In experiments on Mg1 N2 Si1 (Pna21), the shear modulus is 113 GPa (powder) and the Young's modulus is 281 GPa (powder). MACE-MPA-0 (machine-learned potential) gives Mg1 N2 Si1 in R3m a Hill shear modulus of 61.71 GPa, a Young's modulus (Voigt–Reuss–Hill average) of 161.6 GPa, a C11 of 251.0 GPa, a C12 of 83.63 GPa, a C13 of 62.21 GPa and a C33 of 361.5 GPa.
DFT-PBEsol gives Cd2 Pt1 Zn1 in P4/mmm (+2% uniaxial strain along [001], other dimensions held) (remark: doubtful) an E_strained − E_unstrained of 2.635 meV/atom and a uniaxial stress (tension positive) of 3.216 GPa.
DFT-PBEsol gives Ba3 Mo2 O7 in I4/mmm (-3% biaxial strain in the (110) plane) an average DOS within approximately ±0.4 eV of the Fermi level of 0.341 states/eV per atom, an E_strained − E_unstrained of 24.07 meV/atom and a ⟨σ∥⟩ (tension positive) of -9.362 GPa.
In the lab, Ti (Im-3m) at ambient pressure shows a volume of 17.68 Å³/atom (298 K, diffraction). DFT-PBE gives Ti in Im-3m (at 6 GPa) a V/N of 16.3 Å³/atom.